HfAl5 [Cmmm], +2% uniaxial strain along [001] by r2SCAN => lattice constant a 4.001 Å, lattice constant b 12.47 Å, lattice constant c 4.030 Å, density 5.175 g/cm³, mean distance to the nearest neighbour 2.829 Å, shortest distance from Hf to its first shell of neighbours 2.839 Å
Ni₄Fe [Immm], +1.5% biaxial strain in the (100) plane by r2SCAN => lattice constant a 2.454 Å, lattice constant b 3.553 Å, lattice constant c 12.62 Å, density 8.772 g/cm³, mean distance to the nearest neighbour 2.454 Å, shortest distance from Ni to its first shell of neighbours 2.454 Å; vs measured: unstrained Fe0.2Ni0.8 (alloy, fcc, Fm-3m): density 8.65 g/cm³ (298 K)
InRuMg₂ [Imm2] by r2SCAN => lattice constant a 3.537 Å, lattice constant b 4.420 Å, lattice constant c 8.962 Å, density 6.269 g/cm³, mean distance to the nearest neighbour 2.772 Å
Lu₃LaN₂Se₂F₂ [Cm], -1% biaxial strain in the (010) plane by r2SCAN => lattice constant a 13.13 Å, lattice constant b 3.827 Å, lattice constant c 9.457 Å, density 7.915 g/cm³, mean distance to the nearest neighbour 2.369 Å, shortest distance from N to its first shell of neighbours 2.159 Å
AlMoSb [I4mm] by r2SCAN => lattice constant a 3.453 Å, lattice constant c 8.577 Å, density 7.947 g/cm³, mean distance to the nearest neighbour 2.770 Å
Pt₂SSe₃ [Cm], at 6 GPa by r2SCAN+D3(BJ) => lattice constant a 11.29 Å, lattice constant b 3.674 Å, lattice constant c 6.357 Å, density 10.04 g/cm³, mean distance to the nearest neighbour 2.440 Å, shortest distance from Pt to its first shell of neighbours 2.392 Å
AuKC₂ [P4₂/mmc], +1.2% biaxial strain in the (001) plane by r2SCAN => lattice constant a 5.213 Å, lattice constant c 7.378 Å, density 4.309 g/cm³, mean distance to the nearest neighbour 1.931 Å, shortest distance from C to its first shell of neighbours 1.243 Å, longest distance from C to its first shell of neighbours 1.243 Å
B2 CoGa [Pm-3m], +2% biaxial strain in the (111) plane by r2SCAN => lattice constant a 2.872 Å, density 9.029 g/cm³, mean distance to the nearest neighbour 2.435 Å, shortest distance from Ga to its first shell of neighbours 2.435 Å, longest distance from Ga to its first shell of neighbours 2.504 Å, strain normal to the (111) plane -1.134 %; vs measured: unstrained CoGa (B2, Pm-3m): a = 2.86 Å
Al4PAs2Sb [P-42m] by r2SCAN => lattice constant a 5.753 Å, lattice constant c 5.748 Å, density 3.583 g/cm³, mean distance to the nearest neighbour 2.455 Å
wurtzite zinc sulfide by HSE06 => lattice constant a 3.834 Å, lattice constant c 6.278 Å, density 4.049 g/cm³, mean distance to the nearest neighbour 2.349 Å, shortest distance from S to its first shell of neighbours 2.349 Å, longest distance from S to its first shell of neighbours 2.353 Å; vs measured: a = 3.823, c = 6.256 Å (2H wurtzite, pure end member of linear composition fit), density 4.09 g/cm³ (wurtzite 2H, X-ray density)
Zn₂CdCaS₄ [Amm2] by r2SCAN => lattice constant a 4.003 Å, lattice constant b 7.975 Å, lattice constant c 11.79 Å, density 3.631 g/cm³, mean distance to the nearest neighbour 2.416 Å, shortest distance from Zn to its first shell of neighbours 2.332 Å
orthorhombic perovskite bismuth indate [Pna2₁], +0.5% biaxial strain in the (010) plane by HSE06 => lattice constant a 5.966 Å, lattice constant b 5.584 Å, lattice constant c 8.563 Å, density 8.657 g/cm³, mean distance to the nearest neighbour 2.143 Å, shortest distance from Bi to its first shell of neighbours 2.145 Å; vs measured: BiInO3 (Pna21): a = 5.955, b = 5.602, c = 8.386 Å (diffraction, on the paper's own axes)
germanium arsenide (GeAs) [I4mm] by r2SCAN => lattice constant a 3.698 Å, lattice constant c 5.951 Å, density 6.021 g/cm³, mean distance to the nearest neighbour 2.486 Å, mean distance from As to its 5 nearest neighbours 2.625 Å; vs measured: a = 3.715, c = 5.832 Å (tetragonal high-pressure phase (distorted NaCl), quenched, X-ray precession photographs), density 6.1 g/cm³ (tetragonal high-pressure phase (distorted NaCl), quenched, X-ray density)
TiHf₂S₂Se₄ [P3m1] by r2SCAN+D3(BJ) => lattice constant a 3.646 Å, lattice constant c 18.13 Å, density 6.246 g/cm³, mean distance to the nearest neighbour 2.586 Å, shortest distance from S to its first shell of neighbours 2.544 Å, longest distance from S to its first shell of neighbours 2.544 Å
Cd4HgSSe4 [R3m] by HSE06 => lattice constant a 4.313 Å, lattice constant c 52.82 Å, density 5.844 g/cm³, mean distance to the nearest neighbour 2.628 Å, shortest distance from Cd to its first shell of neighbours 2.554 Å, longest distance from Cd to its first shell of neighbours 2.664 Å
Ge₂SiN₄ [Imma], -0.75% biaxial strain in the (001) plane by r2SCAN => lattice constant a 5.636 Å, lattice constant b 5.664 Å, lattice constant c 8.104 Å, density 5.889 g/cm³, mean distance to the nearest neighbour 1.887 Å, shortest distance from Si to its first shell of neighbours 1.895 Å
Ti₂ZrSe₆ [R3̄] by r2SCAN+D3(BJ) => lattice constant a 6.283 Å, lattice constant c 18.23 Å, density 5.283 g/cm³, mean distance to the nearest neighbour 2.573 Å, shortest distance from Se to its first shell of neighbours 2.562 Å, longest distance from Se to its first shell of neighbours 2.663 Å
ScSnO2 [C2/m] by r2SCAN => lattice constant a 5.552 Å, lattice constant b 3.203 Å, lattice constant c 6.935 Å, density 5.467 g/cm³, mean distance to the nearest neighbour 2.168 Å, mean distance from Sc to its 6 nearest neighbours 2.126 Å
RhMoV₆ [Cmmm] by r2SCAN => lattice constant a 5.995 Å, lattice constant b 8.552 Å, lattice constant c 4.204 Å, density 7.774 g/cm³, mean distance to the nearest neighbour 2.576 Å
PdPt₃ [I4/mmm] by r2SCAN => lattice constant a 3.938 Å, lattice constant c 7.819 Å, density 18.94 g/cm³, mean distance to the nearest neighbour 2.775 Å
InSe2 [C2/m] by r2SCAN+D3(BJ) => lattice constant a 7.284 Å, lattice constant b 3.909 Å, lattice constant c 11.09 Å, density 5.774 g/cm³, mean distance to the nearest neighbour 2.554 Å, mean distance from In to its 5 nearest neighbours 2.723 Å
Ga₂VTa [Amm2], +1.6% biaxial strain in the (001) plane by r2SCAN => lattice constant a 3.785 Å, lattice constant b 3.372 Å, lattice constant c 9.768 Å, density 9.891 g/cm³, mean distance to the nearest neighbour 2.496 Å, shortest distance from V to its first shell of neighbours 2.565 Å
NbTaSn₂O₇ [Cm], +1% uniaxial strain along [001] by r2SCAN => lattice constant a 8.082 Å, lattice constant b 6.997 Å, lattice constant c 5.534 Å, density 6.629 g/cm³, mean distance to the nearest neighbour 1.936 Å, shortest distance from Sn to its first shell of neighbours 2.171 Å
BiSnIn [F4̄3m] by r2SCAN => lattice constant a 7.392 Å, density 7.276 g/cm³, mean distance to the nearest neighbour 3.201 Å